Calculated properties

zinc-blende GaN (F-43m), (110) surface, 6.4 Å film by HSE06 -> theoretical smallest direct gap 2.799 eV; vs measured: bulk GaN (zincblende, F-43m): band gap = 3.3 eV (0 K, direct)
orthorhombic iron diarsenide (FeAs2) (No. 58), (010) facet, 11.7 Å film by rSCAN (remark: doubtful: the gap is so narrow that the bands may be crossed or inverted) -> theoretical smallest direct gap 0.426 eV
trigonal KTlBr2 (No. 164) by HSE06@PBE -> theoretical smallest direct gap 3.969 eV
orthorhombic Ge2NBr (No. 31), atomically thin sheet, 2 layers by PBE0@PBE -> theoretical smallest direct gap 2.308 eV
cubic lithium iodide (LiI) (No. 225), (110) facet, 10.6 Å film by HSE06@PBE -> theoretical smallest direct gap 4.473 eV; vs measured: bulk LiI (Fm-3m): band gap = 5.9 eV
monoclinic Sc5InN6 (No. 12) by HSE06 -> theoretical smallest direct gap 1.583 eV
monoclinic CuGaSSe (010) (No. 9), 3.9 Å film by PBE -> theoretical smallest direct gap 2.042 eV; vs measured: bulk CuGaSSe (I-42d): optical gap = 1.92 eV (absorption)
tetragonal PbSbO2Br (100) (No. 107), 5.9 Å film by PBE -> theoretical smallest direct gap 1.327 eV; vs measured: bulk PbSbO2Br (alloy, I4/mmm): band gap = 2.67 eV (UV/Vis diffuse reflectance)
A-type yttrium(III) oxide (11-20) (No. 164), 5.5 Å film by PBE -> theoretical smallest direct gap 2.253 eV; vs measured: bulk Y2O3 (cubic, Ia-3): band gap = 5.6 eV
stishovite (silicon(IV) oxide) by PBEsol -> theoretical smallest direct gap 5.021 eV; vs measured: optical gap = 8.75 eV (single crystal, 290 K, optical absorption threshold)
cubic ScCoTe (No. 216) by PBE -> theoretical smallest direct gap 1.198 eV
monoclinic AlNO4 (001) (No. 4), 7.9 Å film by PBEsol -> theoretical smallest direct gap 1.841 eV
gallium monoarsenide (GaAs), (110) facet, 22.0 Å film by HSE06@PBE -> theoretical smallest direct gap 1.398 eV; vs measured: bulk GaAs (cubic, F-43m): band gap = 1.4 eV (298 K)
orthorhombic Ge5Si (No. 44) by PBE0@PBE -> theoretical smallest direct gap 1.299 eV
cubic Sr2InPO6 (110) (No. 225), 10.9 Å film by PBEsol -> theoretical smallest direct gap 0.241 eV
monoclinic BaNCSCl (010) (No. 11), 6.9 Å film by optB86b-vdW -> theoretical smallest direct gap 3.812 eV
HfO2, (010) film, about 8 Å thick, with Zr for the outermost Hf by PBEsol -> theoretical smallest direct gap 2.057 eV
rhombohedral Ga3Al2As3Sb2 (11-20) (No. 160), 6.2 Å film by PBEsol (remark: doubtful: the gap is so narrow that the bands may be crossed or inverted) -> theoretical smallest direct gap 0.193 eV
tetragonal magnesium wolframate (MgWO4) (No. 141), (110) facet, 9.5 Å film by LDA -> theoretical smallest direct gap 3.708 eV; vs measured: bulk MgWO4 (wolframite, P2/c): band gap = 4.06 eV (direct, optical absorption)
rucklidgeite (PbBi2Te4), atomically thin sheet, 2 layers by HSE06 -> theoretical smallest direct gap 1.080 eV
cadmium(II) sulfide (CdS), film with its surfaces parallel to the (110) planes, about 10 Å thick, with Se for the outermost S by PBEsol -> theoretical smallest direct gap 1.365 eV
trigonal Al2GaNP2 (11-20) (No. 156), 7.3 Å film by PBEsol -> theoretical smallest direct gap 1.368 eV
monoclinic GeSi2 (001) (No. 15), 9.7 Å film, hydrogen-capped by HSE06@PBE -> theoretical smallest direct gap 1.558 eV
rhombohedral ordered Cd0.5Zn0.5S (11-20) (No. 160), 5.9 Å film by HSE06@PBE -> theoretical smallest direct gap 3.027 eV